hybrid DFT (HSE06) predicts that a HfTiMoCu(110) slab [P4mm, #99] (6.9 Å film) has a mean density of states in a window of roughly ±0.2 eV centred on E_F of 0.728 states/eV per atom.

r2SCAN+rVV10 predicts that RhCu₄Al₅ [P4/m, #83] has a mean density of states in a window of roughly ±0.2 eV centred on E_F of 0.228 states/eV per atom.

rVV10 gives TiMoSe₃Te [P3m1, #156] a mean density of states in a window of roughly ±0.4 eV centred on E_F of 0.422 states/eV per atom.

DFT (r2SCAN) predicts that Ti₂Nb₆GaB₇ [Cm, #8] (close pair) has a minimum Ga–Ga separation of 2.245 Å.

In the lab, bulk MgTe (F-43m) shows a band gap of 3.67 eV (2 K). HSE06+D3 gives an isolated sheet of magnesium telluride [R3̄m, #166] (1 layer) a calculated smallest valence-to-conduction band gap at the same k-point of 3.859 eV.

DFT (PBEsol) predicts that Te substituting for Sb (site 4 of 4) in In5Al3As4Sb4 [R3m] (1 in 12) (remark: doubtful: it relaxed to a cell whose proportions differ from the given one's by over 8%) has a ΔE_sub of 0.21 eV.

DFT (r2SCAN) gives V_Al⁰ (site 2 of 6) in Al₃PSb₂ [P3m1, #156] (36-atom cell) an average outward displacement of the defect's nearest neighbors of -0.014 Å and a maximum host-atom displacement of 0.526 Å.

PBEsol+D3(BJ) predicts that the (110) surface of In2PAs [P4/mmm] (5.6 Å film) (remark: doubtful) has a mean density of states in a window of roughly ±0.2 eV centred on E_F of 0.599 states/eV per atom.